Within r²SCAN+rVV10, Ga2Bi2S5 (P-3m1) is found to have a V/N of 22.3 A^3/atom.
Within DFT (PBEsol), WMo5 (P-3m1) is found to have a V/N of 15.4 A^3/atom.
Within DFT (r2SCAN), Sc2PdSb3 (P-4m2) is found to have a V/N of 22.8 A^3/atom.
CO2 (Cmce) (at 2 GPa) was studied in optB86b-vdW, where its V/N equals 12.3 A^3/atom. When CO2 (Pa-3) at ambient pressure is measured, the volume is 14.82 Å³/atom (150 K, diffraction).
Within hybrid DFT (HSE06), TaW3Mo4Ru4Pt4 (Immm) ((001)-plane biaxial strain: -3%) is found to have a V/N of 14.3 A^3/atom.
Ir2Ni (P-3m1) was studied in WC, where its V/N equals 13.1 A^3/atom.
Sn2PtTe6 (P-3m1) was studied in BEEF-vdW, where its V/N equals 31.4 A^3/atom.
Mo3Co4Ni5 (P4/mmm) was studied in PET-OMat-S (machine-learned potential), where its V/N equals 11.7 A^3/atom.
Hf8NiPd (P4/mmm) (-2% uniaxial strain along [110]) was studied in DFT (PBEsol), where its V/N equals 19.4 A^3/atom.
Within MACE-MPA-0 (machine-learned potential), BaSeP2O8 (C2/m) is found to have a V/N of 14.6 A^3/atom.
Within PET-OMat-S (machine-learned potential), CrPt (P4/mmm) (-1% [001] uniaxial strain) is found to have a V/N of 13.4 A^3/atom.
Fe3Co3Ni (I4mm) ((110)-plane biaxial strain: +1.2%) was studied in DFT (PBEsol), where its V/N equals 10.8 A^3/atom.